Simulation summary

| compound | space group | system | theory | remark | result | experiment |
|---|---|---|---|---|---|---|
| ordered Ca3Al0.5Ga1.5As4 | #1 | - | DFT (PBEsol) | - | ΔEf -0.88 eV per atom | - |
| ordered KMgAs0.5P0.5 | #11 | periodic 2/2 multilayer | LAK | doubtful: it includes the strain energy of another functional's geometry | ΔEf -0.78 eV per atom | - |
| Ti2Bi5S12 | C2/m | - | r²SCAN+rVV10 | - | theoretical band gap 0.00 eV | - |
| Ba4AsBrCl4 | #8 | - | optB86b-vdW | - | CBM effective mass 0.50 m_e | - |
| lithium niobate-type zinc metagermanate | - | uniaxial [11-20] strain of -1% | DFT-LDA | - | strain energy per atom 0.955 meV atom⁻¹; longitudinal stress in uniaxial tension (+) or compression (−) -3.298 GPa | - |
| SnNi2Rh | #123 | - | MACE-MPA-0 (machine-learned potential) | - | lowest zone-center optical phonon frequency (negative if imaginary) 101.1 cm-1 | - |
| CaLaGa4 | Imm2 | - | HSE06 hybrid DFT | - | density of states within about 0.2 eV of the Fermi energy 0.391 states/eV per atom; Hill shear modulus 36.73 GPa; modulus of elasticity (Hill average) 91.19 GPa; ν_VRH 0.241; longitudinal sound velocity vl (polycrystalline) 4.360 km s⁻¹; polycrystalline shear wave velocity 2.546 km s⁻¹ | - |
| CsNaPdH2 | I4mm | - | DFT (PBEsol) | - | average volume per atom 21.6 Å3/atom | - |
| B5N4P | I-4 | - | PET-OMAD-S (machine-learned potential) | - | ΔEf -0.84 eV per atom | - |
| Pb3ZnS2Se2 | #25 | - | SCAN | doubtful: it includes the strain energy of another functional's geometry | ΔEf -0.53 eV per atom | - |
| HfPdCuGa2 | I-4m2 | - | r2SCAN meta-GGA | without LO-TO splitting | maximum zone-center phonon frequency (no LO-TO splitting) 294 cm-1 | - |
| 2H-ScCuO2 | P63/mmc | -2% uniaxial strain along [1-100] | DFT-LDA | - | average volume per atom 12.1 Å3/atom | unstrained ScCuO2 (P63/mmc): volume = 12.78 Å³/atom (200 K, diffraction) |
| ordered Si0.125Ge0.875 | #115 | -3% strain along [110], no Poisson relaxation | HSE06 hybrid DFT | - | average distance from each atom to its closest neighbor 2.417 Å; minimum first-shell coordination distance d_min of Ge 2.396 Å; distance from germanium to the furthest atom in its first coordination sphere 2.434 Å | - |
| FeMnLa2O6 | #148 | - | r2SCAN meta-GGA | - | largest single-site spin moment (m_max) 3.440 μB | - |
| Na3YO3 | Pm-3m | - | PET-OMAD-S (machine-learned potential) | - | bulk elastic modulus 88 GPa | - |
| MgSe | F-43m | on the lattice of MgPo | SOGGA11 | - | average electronic part of the relative permittivity 4.300; polarization-averaged long-wavelength refractive index 2.074; refractive index difference ne − no 0.000 | unstrained MgSe (rock salt, Fm-3m): refractive index = 2.44 (at 589 nm); unstrained MgSe (rock-salt, Fm-3m): electronic permittivity = 5.95 |